{"compound": "Al4PAs3", "space_group": "P-4m2", "method": "HSE06", "calculated E_g [eV]": 2.2}
{"compound": "layered LiNiO2", "space_group": "R-3m", "experimental value": "band gap = 0.4 eV (powder)", "method": "LDA", "calculated E_g [eV]": 0.0}
{"compound": "CoPtAl", "space_group": "P3m1", "system": "on the lattice of CoPtNi", "method": "PBEsol", "calculated E_g [eV]": 0.0}
{"compound": "monoclinic potassium chlorostannate", "system": "+2.4% biaxial strain in the (010) plane", "method": "HSE06@PBE", "calculated E_g [eV]": 4.3}
{"compound": "β-trisilicon tetranitride", "system": "started as P63", "experimental value": "Si3N4 (amorphous): band gap = 5.0 eV (stoichiometric)", "method": "PBE+D3(BJ)", "calculated E_g [eV]": 4.3}
{"compound": "4H-ZnS", "space_group": "P63mc", "system": "started as P63mc (form 2)", "experimental value": "band gap = 3.85 eV (4H)", "method": "HSE06@PBE", "calculated E_g [eV]": 3.4}
{"compound": "Zn2PI", "system": "two-dimensional structure", "method": "GLLB-SC", "calculated E_g [eV]": 2.2}
{"compound": "Fe5Pt3Ni2", "space_group": "P4/mmm", "system": "at 5 GPa", "method": "PBE", "calculated E_g [eV]": 0.0}
{"compound": "double perovskite strontium copper tellurate", "method": "HSE06", "calculated E_g [eV]": 3.1}
{"compound": "indium(II) telluride", "space_group": "C2/m", "system": "-3% biaxial strain in the (001) plane", "experimental value": "unstrained InTe (tetragonal TlSe-type, I4/mcm): band gap = 0.4 eV (77 K, scanning tunnelling spectroscopy)", "method": "PBE+D3(BJ)", "calculated E_g [eV]": 0.2}
{"compound": "Ca2CdZnS4", "space_group": "P4/mmm", "method": "PW91", "calculated E_g [eV]": 0.0}
{"compound": "ZrAg", "space_group": "Pm-3m", "method": "r²SCAN", "calculated E_g [eV]": 0.0}
{"compound": "ScGe2SbS5", "space_group": "P3m1", "method": "HSE06", "calculated E_g [eV]": 1.1}
{"compound": "InGaTe2", "system": "two-dimensional structure", "method": "r²SCAN", "calculated E_g [eV]": 1.7}
{"compound": "Mg3Cd5O8", "space_group": "Pm", "method": "HSE06@PBE", "calculated E_g [eV]": 1.9}
{"compound": "LuYAl2O6", "space_group": "Imm2", "method": "HSE06", "calculated E_g [eV]": 6.2}
{"compound": "ScGa3C", "space_group": "Pm-3m", "method": "PBE", "calculated E_g [eV]": 0.0}
{"compound": "Au6Cr2O8BrCl", "space_group": "P4mm", "method": "revTPSS", "calculated E_g [eV]": 0.0}
{"compound": "magnesite (magnesium carbonate)", "system": "+3% biaxial strain in the (0001) plane, other dimensions held", "method": "HSE06@PBE", "calculated E_g [eV]": 7.0}
{"compound": "Sr2ZrSnO6", "space_group": "I4/m", "method": "PBEsol", "calculated E_g [eV]": 4.1}
{"compound": "zirconium disulphide", "space_group": "P2_1/c", "experimental value": "ZrS2 (P-3m1): band gap = 1.68 eV (n-type)", "method": "HSE06", "calculated E_g [eV]": 1.5}
{"compound": "WMoSSe3", "space_group": "Cm", "method": "HSE06@PBE", "calculated E_g [eV]": 1.2}
{"compound": "MoNbSe4", "space_group": "P-6m2", "method": "LDA (VWN)", "calculated E_g [eV]": 0.0}
{"compound": "SrPbAsI", "space_group": "Pmm2", "system": "at 1.5 GPa", "method": "r²SCAN", "calculated E_g [eV]": 0.3}